First-principles data

[r²SCAN] Mn3Fe2 in R-3m, (01-15) surface: work function Φ = 4.3 eV
[r2SCAN+rVV10] Ta2Cr in P42/mnm: G = 88 GPa, modulus of elasticity in tension = 228 GPa
[HSE06 with spin-orbit coupling where it matters, over all directions] CaTi2O5 in Pmmn: electron effective mass = 1.25 m_e
[RPBE] Nd3P2Te in P-3m1, (11-20) surface, slab: large: RPBE adsorption energy of H = -0.535 eV
[r²SCAN] Er5Si3 in P63/mcm, (11-22) surface: surface energy γ = 1.3 J/m^2
[r²SCAN] Sr3Mg4Si4 in Immm, interstitial Fe (Fe_i): binding energy E_b of one inserted Fe atom = -2.38 eV, relaxation volume of one Fe interstitial = 12.3 Å³, ΔM_tot of the cell on adding one Fe atom = 2.7 μ_B
[HSE06] vacancy-ordered double perovskite caesium hafnium iodide: calculated E_gap = 3.0 eV
[r2SCAN, an upper bound] Mg2Zr5O12 in P1: polar well depth = 136.0 meV per atom, polarisation reversal barrier = 136.0 meV per atom
[the study of a defect (r2SCAN, against HSE06's band edges)] Hg2Ge2AsP3 in C2, interstitial Zn (Zn_i): defect formation energy (DFE) with E_F at the center of the band gap, under defect-favoring growth conditions = 2.16 eV, ΔE_f of the interstitial (E_F at mid-gap, μ of the pure element) = 1.07 eV
[LDA] Zr2Ir in I4/mcm: G = 31 GPa, modulus of elasticity in tension = 86 GPa
[vdW-DF3-opt2] CdI2-type hafnium disulphide: magnetic moment per atom = 0.0 μ_B/atom
[r²SCAN] Ti6Ga2N in P-3m1: calculated E_gap = 0.0 eV
[r²SCAN] pyrochlore Cu2Hg2SF6: atomic volume = 14 Å³ per atom [experiment: volume = 14.06 Å³/atom (diffraction)]
[PBEsol] (312)-oriented Ti6ZnSb surface in Pm-3: surface energy γ = 2.0 J/m^2
[the study of a defect (r2SCAN+rVV10, along one configuration coordinate)] β-germanium(IV) sulfide in P21/c, Sb substitutional on Ge (SbGe): FWHM of the defect emission band at 300 K = 0.48 eV, HR factor of the defect = 18.3
[r²SCAN] Co2VAl in Fm-3m, (331) surface: surface energy γ = 3.0 J/m^2
[r²SCAN] Zr2PdSb3 in P-4m2: ρ = 8.04 g/cm³, formation energy ΔE_cp relative to the most competing phases = 87 meV per atom, cohesive energy of the solid = 4.52 eV per atom, D(E_F) = 0.45 per eV per atom
[HSE06] alpha-gallium germanium telluride: calculated direct gap E_g^dir = 0.89 eV, calculated electronic band gap E_g with SOC included = 0.80 eV
[LDA] TiNb5C6 in C2/m: atomic volume = 11 Å³ per atom
[r2SCAN+rVV10] Ba2ScSbO6 in Fm-3m: calculated E_gap = 4.3 eV [experiment: band gap = 4.2 eV (powder, diffuse reflectance)]
[HSE06] Cu2CdGeSe2S2 in C2: calculated direct gap E_g^dir = 1.20 eV
[r²SCAN] (001)-oriented Y4ZrN5 surface in I4/m (remark: on (001), with the saddle 0.23 eV below the gas): r2SCAN NH3(g) dissociative chemisorption barrier = 0.00 eV
[r2SCAN+rVV10] ottemannite Sn2S3 in Pnma: bulk modulus K = 30 GPa
[HSE06] TmAgTe2 in P-421m (remark: 4f levels left out): calculated direct gap E_g^dir = 1.44 eV